Computed values

Formula	Space group	Method	Result	observed
ZrCoGa	P-62m	DFT-r2SCAN	Ga 4p orbital occupancy per atom 2.6; EF-referenced center of mass of the occupied Ga 4p partial DOS -2.45 eV	-
HfGe2O6	C2/c	DFT-r2SCAN	absolute value of eQV_zz/h at the germanium nucleus 24.2 MHz; max. NQR freq. (Ge) 3.99 MHz	-
ZrTa2	P63/mmc	DFT-r2SCAN	λ at the reflectance dip 700 nm; reflectance R(λ_dip) 57 %	-
ZrTaNbIr	F-43m	DFT-r2SCAN	reflectance at 450 nm 62 %; reflectance at 550 nm 60 %; reflectance at 633 nm 57 %; reflectance at 650 nm 59 %	-
C12H8MnN8	P21	r2SCAN+rVV10	H 1s orbital occupancy per atom 0.6; occupied H 1s band centre relative to the VBM -6.87 eV	-
Ti2WMoC3	Cm	DFT-r2SCAN	density of states at the Fermi level with spin-orbit coupling 0.34 per eV per atom	-
AgSn5	Cmmm	DFT-r2SCAN	unscreened Drude plasma frequency ħω_p 8.04 eV; smallest principal value of unscreened ħω_p 6.87 eV; energy of the lowest-lying plasmon 12.72 eV; Q_LSP (−ε′/ε″) at 633 nm 1.3; fraction of incident sunlight absorbed by an opaque specimen 17 %; visible transmittance T_vis at a film thickness of 10 nm 12 %	-
lead chromate (PbCrO4)	Pnma	DFT-HSE06	calculated smallest valence-to-conduction band separation at the same k-point 2.94 eV; calculated band gap including spin-orbit coupling 2.82 eV; calculated Eg^dir (with SOC) 2.84 eV	PbCrO4 (P21/c): band gap 2.3 eV; PbCrO4 (monazite, monoclinic P21/n, P21/c): band gap 2.3 eV (optical absorption)
MgCr2F12	P-1	r2SCAN+U+rVV10	pressure derivative of the band gap -39.9 meV/GPa; calculated band gap volume deformation potential 0.89 eV; calculated hydrostatic deformation potential of the lowest direct gap (dE/d ln V) 1.07 eV; log-log slope of magnetic moment versus volume -0.02; incompressibility K 22.2 GPa	-
Nb3Pt2N	P4132	DFT-r2SCAN	absolute value of eQV_zz/h at the nitrogen nucleus 0.163 MHz; max. NQR freq. (N) 0.123 MHz	-
Tl2PdF5	P4/mmm	DFT-HSE06	calculated smallest valence-to-conduction band separation at the same k-point 3.01 eV	-
Ni6Zn5In	Immm	DFT-r2SCAN	Ni 3d orbital occupancy per atom 9.0; EF-referenced center of mass of the occupied Ni 3d partial DOS -1.80 eV; Zn 3d orbital occupancy per atom 10; EF-referenced center of mass of the occupied Zn 3d partial DOS -7.48 eV; In 5s orbital occupancy per atom 1.4; EF-referenced center of mass of the occupied In 5s partial DOS -6.96 eV	-